formula  symmetry  case  method  remark  volume [A^3/atom]  experiment
monoclinic BaSb2  C2/m  -  PET-OMat-S (machine-learned potential)  -  37.5  BaSb2 (P21/m): volume = 35.13 Å³/atom (diffraction)
monoclinic PdNi3Ge2Si2  Pm  biaxially strained by -2% in the (001) plane  DFT-PBE  -  13.5  -
TiIn  R-3m  -  DFT-PBE  -  20.1  -
tetragonal CSi7  P-4m2  -  DFT-PBEsol  -  17.3  -
hexagonal Na2Be3S4  P-6m2  biaxially strained by -1.2% in the (0001) plane  PET-OMat-S (machine-learned potential)  -  20.0  -
IrTe2  Pa-3  -  DFT-r2SCAN  doubtful  23.0  IrTe2 (C2): volume = 23.77 Å³/atom (100 K, diffraction)
cubic RuRhAl2  Fm-3m  -  MS2  -  13.2  -
trigonal W3ReS6Se2  P3m1  -  PBE+D3(BJ)  -  17.8  -
trigonal ordered ZnSe0.5Te0.5  P3m1  biaxially strained by -1.5% in the (11-20) plane  PBEsol+U  -  24.0  -
rhombohedral Bi2Se3  R-3m  at 6 GPa  optB88-vdW  -  26.4  Bi2Se3 (R-3m) at ambient pressure: volume = 28.38 Å³/atom (diffraction)
rhombohedral MgTiO3  R-3c  under 6 GPa  MACE-MPA-0 (machine-learned potential)  -  10.2  MgTiO3 (R-3) at ambient pressure: volume = 10.26 Å³/atom (diffraction)
hexagonal ordered ZnS0.5Se0.5  P63mc  biaxially strained by +1% in the (0001) plane  Stillinger-Weber (force field)  -  21.7  -
antiperovskite Ca3PbO  Pm-3m  -  DFT-PBEsol  -  22.2  volume = 22.77 Å³/atom (diffraction)
tetragonal BaNiS2  P4/nmm  uniaxially strained by -1% along [001]  PET-MAD-S 1.6 (machine-learned potential)  -  21.5  unstrained BaNiS2 (P4/nmm): volume = 21.82 Å³/atom (diffraction)
hexagonal InBeAs  P63/mmc  -  DFT-PBE  -  21.0  -
CsCl-type CsI  Pm-3m  -  DFT-r2SCAN  -  49.0  volume = 47.62 Å³/atom (diffraction)
6H-GeC  -  initial structure: P63mc, variant 1  PET-MAD-S 1.6+D3(BJ) (machine-learned potential)  -  11.8  -
GeSc2Se2Te2  Imm2  -3% uniaxial strain along [001]  CHGNet 0.3.0 (machine-learned potential)  -  26.5  -
Ta2PtNiSi2  P21/m  -  MACE-MPA-0 (machine-learned potential)  -  14.3  -
GeGa2S4  R-3m  -  rev-vdW-DF2  -  19.2  -
HfNbC2  P4/mmm  +4.5% biaxial strain in the (001) plane  PET-OMat-S (machine-learned potential)  -  12.8  -
tetragonal NaCuSe  P4/nmm  uniaxially strained by -2.4% along [110]  RPBE  -  20.5  unstrained NaCuSe (P4/nmm): volume = 19.11 Å³/atom (diffraction)
orthorhombic NaAsF4  Cmmm  -  DFT-PBEsol  -  14.4  -
alpha-Ti  P63/mmc  -0.8% biaxial strain in the (0001) plane  EAM (force field)  -  17.7  unstrained Ti (P63/mmc): volume = 17.66 Å³/atom (diffraction)